DFT results

Crystal & Space group & Case & Functional & Calculated band gap [eV] & experiment \\
\hline
BaHgS₂ & Pmc2₁, orthorhombic & using the r2SCAN-rVV10 relaxed structure & an optimally tuned hybrid with spin-orbit coupling & 2.4 & - \\
anti-La2O3-type Mg₃Sb₂ & - & - & B3LYP & 1.0 & band gap 0.82 eV (0 K) \\
K₂ZnSn₂Se₆ & P4/ncc, tetragonal & using the r2SCAN-rVV10 relaxed structure & B3LYP & 2.8 & K2ZnSn2Se6 (tetragonal): band gap 1.71 eV \\
VOCl & Pmmn, orthorhombic & at the r2SCAN+U+rVV10 geometry & G0W0@r2SCAN+U & 2.5 & band gap 2.0 eV \\
ZrI₃ & Pmmn, orthorhombic & - & PBE0 & 1.9 & - \\
rock-salt CaSe & - & using the r2SCAN-rVV10 relaxed structure & mBJ & 2.8 & band gap 3.85 eV (NaCl type, single crystal, 2 K, indirect, X conduction band to Γ valence band) \\
chalcopyrite AgGaS₂ & I4̄2d, tetragonal & with r2SCAN cell and atomic positions & r2SCAN's gap plus its shift to 300 K, by r2SCAN's harmonic phonons, and in part a learned potential's expansion of a structure that it relaxed and DFT didn't & 1.4 & band gap 2.7 eV (chalcopyrite, 298 K) \\
SrTa₂O₆ & Pnma, orthorhombic & with r2SCAN cell and atomic positions & B3LYP & 5.2 & band gap 4.4 eV (orthorhombic) \\
perovskite BaZrS₃ & - & - & HSEsol & 1.7 & band gap 1.94 eV (powder) \\
marcasite FeTe2 & Pnnm & - & r2SCAN0 & 0.0 & band gap 0.92 eV (marcasite, polycrystal, thermal gap, from data above 600 K) \\
GdFe3(BO3)4 & R32 & - & AM05 & 0.9 & - \\
vacancy-ordered double perovskite Cs₂TeBr₆ & - & using the r2SCAN-rVV10 relaxed structure & G0W0@PBE & 3.3 & optical gap 2.68 eV (powder, UV-visible absorption) \\
cotunnite-type SnCl2 & Pnma & - & r2SCAN+D3 & 3.4 & band gap 3.9 eV \\
NaCeP₂Se₆ & P2₁/c, monoclinic & using the r2SCAN-rVV10 relaxed structure & r2SCAN0 & 3.8 & - \\
Ba₄Ge₃S₉Cl₂ & P6₃, hexagonal & - & rev-vdW-DF2 & 2.4 & band gap 2.91 eV (hexagonal) \\
wurtz-kesterite Li₂ZnSnSe₄ & - & with r2SCAN cell and atomic positions & B3LYP & 2.9 & band gap 2.0 eV (monoclinic) \\